{"formula": "CuAu-ordered Ga0.5Al0.5N", "sg": "P-4m2", "xc": "DFT (PBEsol)", "volume per atom [A^3/atom]": 10.9}
{"formula": "ordered In0.5Al0.5P0.75As0.25", "sg": "Pmm2", "xc": "WC", "volume per atom [A^3/atom]": 23.7}
{"formula": "ordered GaTe0.5Se0.5", "sg": "P-3m1", "xc": "PET-OMAD-S+D3(BJ) (machine-learned potential)", "volume per atom [A^3/atom]": 25.4}
{"formula": "ordered AlP0.5As0.5", "sg": "Pmn2_1", "xc": "GFN1-xTB (tight binding)", "volume per atom [A^3/atom]": 21.4}
{"formula": "BeLa3PS4", "sg": "P-43m", "case": "+1.2% (111) biaxial strain", "xc": "DFT (PBEsol)", "volume per atom [A^3/atom]": 25.2}
{"formula": "SnGeSb4Te8", "sg": "Cm", "xc": "DFT (PBE)", "volume per atom [A^3/atom]": 34.6}
{"formula": "InBiF4", "sg": "Cmmm", "xc": "r2SCAN meta-GGA", "volume per atom [A^3/atom]": 21.4}
{"formula": "Mo5Ag2", "sg": "Fmmm", "case": "-0.75% biaxial strain in the (001) plane", "xc": "DFT (PBEsol)", "volume per atom [A^3/atom]": 15.5}
{"formula": "ordered MoS1.5Se0.5", "sg": "P3m1", "case": "ε_[1-100] = -1%, uniaxial", "xc": "MACE-MPA-0+D3(BJ) (machine-learned potential)", "volume per atom [A^3/atom]": 18.2}
{"formula": "ordered GeTe0.5Se0.5", "sg": "R3m", "case": "-1% (0001) biaxial strain", "xc": "DFT (PBE)", "volume per atom [A^3/atom]": 25.6}
{"formula": "CuInO2", "sg": "P4mm", "case": "at 3 GPa", "experiment": "CuInO2 (R-3m) at ambient pressure: volume = 13.60 Å³/atom (diffraction)", "xc": "SevenNet-0 (machine-learned potential)", "remark": "doubtful", "volume per atom [A^3/atom]": 11.4}
{"formula": "AlMn2Nb", "sg": "Fm-3m", "case": "-0.5% (001) biaxial strain", "xc": "SevenNet-0 (machine-learned potential)", "volume per atom [A^3/atom]": 13.5}